ordered Sn0.5Si0.5O2 (space group Cmmm), (010)-oriented surface, d_slab = 6.4 Å / DFT-PBE / electron affinity χ 5.72 eV
BN (space group Fmm2), sheet, 5 layers / DFT (LDA) / electron affinity χ 2.00 eV [experiment: BN (cubic, F-43m): electron affinity -0.3 eV]
BaScO2I (space group Cmcm), (100)-oriented surface, d_slab = 9.1 Å / HSEsol / electron affinity χ 3.78 eV
Al4Ga2Te3Se3, lead on the gallium site (next to 1 Al and 3 Se) in a sheet, 25% Pb doping / DFT-HSE06 (remark: doubtful) / electron affinity χ 4.30 eV
GaS (space group R-3m), 2D sheet, layer count 3 / r²SCAN+rVV10 / electron affinity χ 3.81 eV
matlockite-type BaFCl (space group P4/nmm), (100) surface, 6.6 Å film / HSE06@PBE / electron affinity χ 1.03 eV
BeZnSe2 (space group I-42d), (110)-oriented surface, d_slab = 3.9 Å / DFT-PBE / electron affinity χ 3.05 eV
GeTiO3 (space group R-3), 2D sheet, layer count 1 / DFT-PBE / electron affinity χ 3.83 eV
chalcopyrite CuGaSe2 (space group I-42d), (110)-oriented surface, d_slab = 7.9 Å / DFT (LDA) / electron affinity χ 4.13 eV [experiment: CuGaSe2 (I-42d): electron affinity 4 eV]
β-Ga2O3, (100)-oriented surface, d_slab = 11.9 Å / DFT (LDA) / electron affinity χ 5.25 eV [experiment: electron affinity 4 eV (single crystal, (100) face, photoemission spectroscopy)]
MoSSe (space group C2/m), sheet, 1 layer / BLYP / electron affinity χ 3.59 eV
PbSiC2 (space group P3m1), (11-20)-oriented surface, d_slab = 5.1 Å / PW91 / electron affinity χ 4.17 eV
1T-SnSSe, 2D sheet, layer count 3 / DFT (LDA) (remark: doubtful) / electron affinity χ 5.85 eV
ordered In0.25Al0.75As (space group Cm), (010)-oriented surface, d_slab = 6.1 Å / DFT-PBE / electron affinity χ 4.79 eV
YVO4 (space group I41/amd), (100)-oriented surface, d_slab = 10.7 Å / optB86b-vdW / electron affinity χ 4.69 eV
YLuO3 (space group P3m1), (11-20) surface, 7.2 Å film / HSE06@PBE / electron affinity χ 1.45 eV
wurtzite BeO, (11-20)-oriented surface, d_slab = 13.5 Å / SCAN / electron affinity χ 0.91 eV [experiment: BeO (P63mc): electron affinity 1.5 eV]
In2GaP3 (space group I-4m2), (100)-oriented surface, d_slab = 4.0 Å / DFT-r2SCAN / electron affinity χ 3.73 eV
GeSe2 (space group I-42d), (110) surface, 8.5 Å film / DFT-PBE / electron affinity χ 4.62 eV
SiO2 (space group I-4), (110) surface, 6.3 Å film / DFT (LDA) / electron affinity χ 5.07 eV [experiment: SiO2 (amorphous): electron affinity 0.9 eV (300 K, approximate)]
ordered Sb2S0.5SeTe1.5 (space group Cm), 2D sheet, layer count 2 / r²SCAN+rVV10 (remark: doubtful) / electron affinity χ 4.15 eV
HfSSe (space group P63mc), 2D sheet, layer count 2 / vdW-DF-cx (remark: doubtful) / electron affinity χ 5.74 eV
monoclinic MgWO4, (010)-oriented surface, d_slab = 11.5 Å / DFT-r2SCAN / electron affinity χ 3.30 eV
HfPtS4 (space group P2/m), 2D sheet, layer count 2 / DFT-PBEsol (remark: doubtful: the cells may differ in a second way, such as a distortion that only some of them made, so their differences needn't come from the stated change) / electron affinity χ 5.29 eV
AlGa2N3 (space group Fmm2), sheet, 3 layers / DFT-PBEsol / electron affinity χ 3.51 eV
In2GaTe2Se (space group P3m1), (11-20)-oriented surface, d_slab = 8.4 Å / DFT-r2SCAN / electron affinity χ 4.62 eV
InAlSe2, sheet / HSE06@PBE / electron affinity χ 3.88 eV
Ga2TeSe (space group P3m1), sheet, 2 layers / PBEsol+D3(BJ) (remark: doubtful) / electron affinity χ 4.31 eV
CdBiS2Br (space group C2/m), (100) surface, 13.2 Å film / HSE03 / electron affinity χ 4.17 eV
CuPt-ordered InP0.5As0.5, (11-20)-oriented surface, d_slab = 4.2 Å / PW91 / electron affinity χ 3.58 eV
GeBi2Te4 (space group R-3m), 2D sheet, layer count 2 / HSEsol / electron affinity χ 4.30 eV
fluorite-type SrCl2 (space group Fm-3m), (110) surface, 12.2 Å film / DFT-PBEsol / electron affinity χ 1.51 eV